Calculations on YScAl4 in Pmma with LDA yield a density of states within about 0.4 eV of the Fermi level of 0.561 states/eV per atom. With PBEsol+D3(BJ), we obtain for half-Heusler MgCuSb ((001)-plane biaxial strain: +3%) (remark: doubtful) a mean in-plane stress, positive in tension of 3.789 GPa. With r²SCAN, we obtain for TiNb3Pd12 in P-3m1 a calculated band gap of 0.0 eV. Calculations on Y2CoNi4Si3 in P-4m2 (at 6 GPa) with PET-OMat-S (machine-learned potential) yield a volume of 14 Å³ per atom. With r²SCAN, we obtain for Nb2RuCo3 in R-3m ((0001)-plane biaxial strain: +1.5%) a density of states within about 0.2 eV of the Fermi level of 1.464 states/eV per atom, an energy relative to the unstrained cell of 7.390 meV/atom and a mean in-plane stress, positive in tension of 6.097 GPa. Calculations on Li3TaSSe3 in R3m with r2SCAN0 yield a calculated band gap of 4.6 eV. Calculations on cubic ScPb2TaO6 in Fm-3m with HSE yield a calculated band gap of 3.6 eV. With OFR2, we obtain for Ir3CuAl4 in I4/mmm (ordering with I4/mmm symmetry, 42% of pairs unlike) (remark: doubtful: it includes the strain energy of another functional's geometry) an energy relative to the P4/mmm order of 6.043 meV/atom. Calculations on Mn4FePtPd4 in P4mm (on the lattice of Mn4FePtNi4) with GGA-PBEsol yield an elastic constant C44 of 171.5 GPa and a largest spin moment on one atom of 3.649 μB. Calculations on MgCd3Zr4Bi4 in Amm2 with PET-OMat-S (machine-learned potential) yield a formation energy of -0.2 eV per atom. With GGA-PBEsol, we obtain for RaMgPH in P3m1 a calculated band gap of 1.8 eV. Calculations on YAl3O6 in R-3 with HSE yield a volume of 10 Å³ per atom. With MACE-MPA-0 (machine-learned potential), we obtain for Cs2TiWN4 in I-4 a formation energy of -0.8 eV per atom. Calculations on Ca4SnSiO8 in Cmmm (on the lattice of Ca4SiGeO8) with B3LYP yield a calculated smallest direct gap of 6.385 eV. With HSE, we obtain for YRh2Al2 in I4/mmm (remark: without LO-TO splitting) a highest zone-center phonon frequency of 350 cm⁻¹. With HSE, we obtain for Rb2Ge3Te5 in C2/m (remark: doubtful: the gap is so narrow that the bands may be inverted) a mean electron effective mass of 0.23 electron masses. Calculations on Pb2HgO2Cl2 in C2/m (+1.2% biaxial strain in the (010) plane) with r2SCAN+rVV10 yield a volume of 22 Å³ per atom. Calculations on Ta3NbCo8Ga4 in Pm-3m (AFM, alternating (111) planes) with r²SCAN yield a net magnetic moment of 0.0 μB per atom. With HSE06+D3, we obtain for C4H6O2 in P21/c (at a pressure of 6 GPa) a lattice constant a of 7.460 Å, a lattice constant b of 9.546 Å, a lattice constant c of 9.230 Å, a density of 1.749 g/cm³, a mean distance to the nearest neighbour of 1.125 Å and a shortest distance from C to its first shell of neighbours of 1.079 Å. When C4H6O2 (P21/c) is measured, a = 3.806, b = 10.484, c = 11.629 Å (single crystal, 123 K, single-crystal X-ray diffraction, on the paper's own axes). Calculations on RuIr in P-3m1 (-1% biaxial strain in the (0001) plane) with r²SCAN yield a volume of 14 Å³ per atom. Calculations on Ga2PSb in P3m1 with r²SCAN yield a shear modulus (Hill average) of 41.52 GPa, a Young's modulus (Hill average) of 102.7 GPa, an elastic constant C11 of 124.3 GPa, an elastic constant C12 of 39.12 GPa, an elastic constant C13 of 26.74 GPa and an elastic constant C33 of 153.2 GPa. With PBE0@PBE, we obtain for indium fluoride (InF3) in R-3c ((0001)-plane biaxial strain: +0.75%) a calculated smallest direct gap of 7.093 eV. As measured, unstrained InF3 (R-3c) has a band gap of 8.2 eV. With GGA-PBEsol, we obtain for AlBiTe in Cmc21 (cell parameters taken from AlBiSe) a density of states within about 0.2 eV of the Fermi level of 0.229 states/eV per atom. With r²SCAN, we obtain for MgHg2S3 in Cc a hole mass (harmonic mean over directions) of 0.384 m_e and a median energy of the optical transitions of 5.031 eV. With SevenNet-0 (machine-learned potential), we obtain for FeCoAl in I4mm (remark: doubtful: it relaxed to a cell whose proportions differ from the given one's by over 8%) a lowest optical phonon at the zone centre (negative if imaginary) of 194.1 cm⁻¹. Calculations on B2ClBr5 in Pm (at a pressure of 4 GPa) with r2SCAN+D3(BJ) yield a volume of 23 Å³ per atom. With PET-OMAD-S (machine-learned potential), we obtain for Ag4SeO5 in I4/m (remark: without LO-TO splitting) a highest zone-center phonon frequency of 581 cm⁻¹. Calculations on ZrSeTe in I212121 (+0.5% uniaxial strain along [010]) with M06-2X yield a calculated band gap of 3.8 eV. With TM, we obtain for HfZrPt2Pd4 in P4/mmm (remark: doubtful: it includes the strain energy of another functional's geometry) a formation energy of -0.9 eV per atom. Calculations on Zn5Ir6Al in Immm (-2% uniaxial strain along [100]) with GGA-PBEsol yield a volume of 13 Å³ per atom. With SevenNet-0 (machine-learned potential), we obtain for HfFe6Ir in P4/mmm (remark: doubtful: it relaxed to a cell whose proportions differ from the given one's by over 8%) a lowest optical phonon at the zone centre (negative if imaginary) of 20.20 cm⁻¹. With r²SCAN, we obtain for Zr3TiAs4 in P3m1 (at 5 GPa) a volume of 19 Å³ per atom.